Simulation summary

[PET-OMAD-S+D3(BJ) (machine-learned potential)] HfSSe (P2/m): formation enthalpy = -1.51 eV/atom
[DFT (PBE)] CrFeNiCu (P4mm), (110) surface, 6.9 Å film (remark: doubtful: it includes the strain energy of another functional's geometry): surface energy per unit area = 2.13 J/m^2
[DFT (r2SCAN)] NiPdCo, (11-20) film, film thickness ~8 Å: calculated VBM–CBM gap = 0.00 eV
[DFT (PBEsol)] ordered Si0.3Ge0.7 (R3m), neutral native Si interstitial (Si_i), periodic cell with 40 atoms: calculated energy of the lowest unoccupied state relative to the highest occupied state = 0.000 eV
[PW91] MoW2Si6(001) surface (C222), 6.6-Å-thick slab (remark: doubtful: it includes the strain energy of another functional's geometry): surface energy per unit area = 1.98 J/m^2
[DFT (PBEsol)] NbWGe2Si2 (Cm), (010) surface, 9.8 Å film: calculated VBM–CBM gap = 0.00 eV
[DFT (PBE)] InGa2N3 (P3m1), Ge substitutional on In (GeIn), on 1 of 4 sublattice sites (remark: doubtful: it includes the strain energy of another functional's geometry): ΔE_sub = -0.28 eV
[rVV10] Sc2Se2Te (R-3m): formation enthalpy = -1.46 eV/atom
[DFT (PBE)] body-centered cubic silver phosphate: volume per atom = 14.2 Å3/atom; vs expt.: volume 13.68 Å³/atom (diffraction)
[HSE06@PBE] ReLi2Cl6 (R-3), sheet, 2 layers thick: maximum local spin moment = 2.203 μB
[DFT (LDA)] ordered Mg0.5Zn0.5O (C2/m) (remark: doubtful: it includes the strain energy of another functional's geometry): formation enthalpy = -2.19 eV/atom
[DFT (PBEsol)] InTlAg2I4 (I422): directionally averaged hole effective mass (harmonic mean) = 0.401 mₑ, isotropic shear modulus μ (Hill approximation) = 9.13 GPa, E_VRH = 24.26 GPa, Γ-point frequency of the computational cell's topmost phonon branch = 137.7 1/cm, mixing energy relative to AgTlI2 and AgInI2 in the I4/mcm structure = 0.457 meV/atom, Poisson's ratio from the Hill-averaged bulk and shear moduli = 0.329
[DFT (PBE)] tantalum (Im-3m): average DOS within approximately ±0.4 eV of the Fermi level = 1.261 states/eV per atom
[r2SCAN+rVV10] CSi3(11-20) surface (P3m1), 10.1-Å-thick slab: work function = 4.69 eV
[DFT (PBEsol)] ordered Ge0.5Si2.5N4 (Pm): electron effective mass m* = 0.47 mₑ
[DFT (LDA)] FeCo(100) surface (Cmmm), 4.2-Å-thick slab (remark: doubtful): spin polarization near EF = -78.95 %
[DFT (PBEsol)] Li2WO4 (Fd-3m), V substituting for W, 1 in 4: lattice parameter a = 8.383 Å, average nearest-neighbor distance at the 4-coordinate dopant site = 1.721 Å, atomic volume change ΔΩ/Ω0 = -1.920 %
[DFT (PBE)] AlB2P3(11-20) surface (P3m1), 8.5-Å-thick slab: surface energy per unit area = 0.83 J/m^2
[optB88-vdW] ordered Ta0.375Nb0.625 (Pmmm): calculated VBM–CBM gap = 0.00 eV
[PBE+D3(BJ)] ordered ZnS0.5Se0.5 (R3m), neutral Zn vacancy (VZn) (next to 3 S and 1 Se), periodic cell with 28 atoms (remark: doubtful): total magnetic moment per cell = 0.264 μB, maximum local spin moment = 0.071 μB
[DFT (LDA)] Si5C3, sheet (remark: doubtful: the cell and its end members may not have kept one structure): mixing energy relative to isostructural C and Si sheets = 254.2 meV/atom
[PBE+D3(BJ)] Nb3Se5S (Cm): mixing energy relative to NbSe2 and NbS2 in the R3m structure = -1.157 meV/atom
[rev-vdW-DF2] alpha-molybdenum ditelluride, sheet, 3 layers thick (remark: doubtful): directionally averaged hole effective mass (harmonic mean) = 1.964 mₑ
[optB88-vdW] ZnCa2N2 (I4/mmm): electron effective mass m* = 1.22 mₑ
[DFT (PBEsol)] zinc-blende CdTe (F-43m), Sb substituting for Cd, 1 in 16: maximum local spin moment = 0.172 μB
[PW91] ordered In0.5Ga0.5Bi(11-20) surface (R-3m), 4.3-Å-thick slab (remark: doubtful: it includes the strain energy of another functional's geometry): surface energy per unit area = 0.29 J/m^2
[SevenNet-l3i5+D3(BJ) (machine-learned potential)] tetragonal zirconia, neutral O vacancy (VO), supercell size: 48 atoms, chemical potential limit: Zr-rich: formation energy = 0.73 eV
[DFT (PBEsol)] hafnium oxide(010) surface (P2_12_12), 10.3-Å-thick slab: calculated minimum direct energy gap = 2.569 eV; vs expt.: bulk HfO2 (phase not stated): smallest direct gap 5.9 eV
[DFT (PBEsol)] LuGaO3 (R3c): direction-averaged optical dielectric constant = 4.331, directionally averaged long-wavelength refractive index = 2.081, optical anisotropy Δn (ne − no) = -0.041
[DFT (LDA)] alpha-cristobalite silica(001) surface, 7.0-Å-thick slab: IP = 8.41 eV; vs expt.: SiO2 (amorphous): ionisation energy 9.4 eV
[DFT (PBEsol)] Sc5InN6 (P-3m1), neutral N vacancy (site 1 of 3), 48-atom cell, from the pure elements: formation energy = 3.55 eV
[DFT (PBEsol)] ZnBeSTe(010) surface (Cm), 3.9-Å-thick slab: IP = 5.90 eV